First-principles data

DFT (r2SCAN) predicts that Hg₂ZnMgO₄ (No. 2) has a ΔEf of -1.28 eV per atom.

r²SCAN+SOC predicts that MoTiN (No. 31) has a theoretical band gap of 0.00 eV.

In the lab, unstrained Si2N2O (Cmc21) shows a volume of 11.76 Å³/atom (diffraction). DFT-PBEsol predicts that sinoite (disilicon dinitride oxide) ((010)-plane biaxial strain: -3%) has an average volume per atom of 11.4 A^3/atom.

DFT (r2SCAN) predicts that RuCuAg₂ (No. 99) has an average volume per atom of 14.8 A^3/atom.

DFT-PBEsol predicts that KNaLi2Te2 (P4mm) (remark: without LO-TO splitting) has a top zone-centre optical mode of 347 cm⁻¹.

PET-MAD-S 1.6 (machine-learned potential) gives Al₃Ga₃P₄As₂ (No. 25) a polycrystalline shear modulus in the Voigt-Reuss-Hill approximation of 45.47 GPa, a Young's modulus (Voigt–Reuss–Hill average) of 113.1 GPa, a polycrystalline Poisson's ratio ν (Hill average) of 0.244, an empirically predicted hardness HV of 6.866 GPa, a longitudinal acoustic velocity (polycrystalline average) of 6.037 km/s and a polycrystalline transverse sound velocity of 3.513 km/s.

DFT (r2SCAN) predicts that WLa₂N₄ (No. 70) has a theoretical band gap of 1.85 eV.

DFT (r2SCAN) gives MgRh2PtB (P4/mmm) an intrinsic resistivity at 300 K of 28.4 μΩ·cm.